DFT results

| formula | space group | system | experimental value | theory | remark | V/N [Å3/atom] |
|---|---|---|---|---|---|---|
| TaO2F | P42/mmc | at 3 GPa | - | PET-MAD-S 1.6 (machine-learned potential) | - | 15 |
| AlB2N3 | P-6m2 | - | - | PBE+D3(BJ) | doubtful | 11 |
| Heusler FeCo2In | - | +3% isotropic strain within the (001) plane | unstrained FeCo2In (Fm-3m): volume = 11.67 Å³/atom (diffraction) | PBEsol | - | 13 |
| PtCoB2 | I-4m2 | - | - | CHGNet 0.3.0 (machine-learned potential) | - | 9 |
| CoNi4Si10 | R-3m | -1% uniaxial strain along [0001] | - | MACE-MPA-0 (machine-learned potential) | - | 13 |
| Ta3W2Ru5 | P4/mmm | - | - | MACE-MPA-0 (machine-learned potential) | - | 16 |
| LaAs | P6_3/mmc | at a pressure of 1 GPa | LaAs (Fm-3m) at ambient pressure: volume = 29.09 Å³/atom (diffraction) | PBEsol | - | 29 |
| V2Cr2O3F9 | C2 | - | - | PBE+U | - | 13 |
| NaAgO4 | P2/m | - | - | SevenNet-l3i5 (machine-learned potential) | - | 13 |
| LiFeF3 | Cmc2_1 | - | - | LDA | - | 10 |
| Ag2Cu2PF | P4mm | at a pressure of 10 GPa | - | LDA | - | 13 |
| MnCo3 | P4/mmm | -2% biaxial strain in the (001) plane | - | MEAM (force field) | - | 11 |
| 8H-ZnS | - | - | volume = 19.71 Å³/atom (8-layer polytype, diffraction) | Stillinger-Weber (force field) | - | 20 |
| PdNi2 | P-3m1 | - | - | revPBE | - | 13 |
| Cu6Hg3As4S12 | R3 | - | volume = 20.43 Å³/atom (diffraction) | PBE | - | 21 |
| GaBAsSb | R3m | - | - | PBE+D3 | - | 21 |